{"compound": "InTe", "space_group": "Pm-3m", "method": "DFT-HSE06", "calculated bandgap energy [eV]": 0.00, "observed": "InTe (I4/mcm): band gap = 0.22 eV (polycrystal, optical absorption)"}
{"compound": "trigonal Ga₄NAs₃", "space_group": "P3m1", "method": "DFT-PBEsol", "calculated bandgap energy [eV]": 0.00}
{"compound": "rhombohedral KGeP", "space_group": "R3m", "method": "DD-r2SCANH", "calculated bandgap energy [eV]": 1.62}
{"compound": "rhombohedral CaScS₂ (calcium scandium sulfide)", "space_group": "R3̄m", "method": "DFT-HSE06", "calculated bandgap energy [eV]": 0.00}
{"compound": "CeNI", "system": "sheet", "method": "DFT-r2SCAN", "calculated bandgap energy [eV]": 1.43}
{"compound": "hexagonal Ca₃N₂ (calcium nitride)", "space_group": "P6₃/mmc", "method": "DFT-HSE06", "calculated bandgap energy [eV]": 1.56, "observed": "Ca3N2 (α, anti-bixbyite, Ia-3): band gap = 1.55 eV"}
{"compound": "tetragonal ZnHg₂Se₂Te", "space_group": "I4̄m2", "method": "MS-B86bl", "calculated bandgap energy [eV]": 0.00}
{"compound": "tetragonal ordered Sn₀.₃Ge₀.₇", "space_group": "I4̄m2", "method": "DFT-HSE06", "calculated bandgap energy [eV]": 0.00}
{"compound": "hexagonal NbTe₂ (niobium telluride)", "space_group": "P6̄m2", "system": "-2% uniaxial strain along [1-100]", "method": "rVV10", "calculated bandgap energy [eV]": 0.00, "observed": "unstrained NbTe2 (C2/m): band gap = 0 eV (a metal, no gap)"}
{"compound": "triclinic InSeO₃F", "space_group": "P1̄", "system": "on the lattice of ScSeO3F", "method": "vdW-DF-cx", "calculated bandgap energy [eV]": 2.94}
{"compound": "Se2S", "space_group": "P21", "method": "HSE06+D3", "remark": "doubtful: it relaxed to a cell whose proportions differ from the given one's by over 8%", "calculated bandgap energy [eV]": 2.62}
{"compound": "trigonal Ru₂Ga₂Ge (ruthenium gallium germanide)", "space_group": "P3̄m1", "method": "PBEsol+DMFT", "calculated bandgap energy [eV]": 0.00}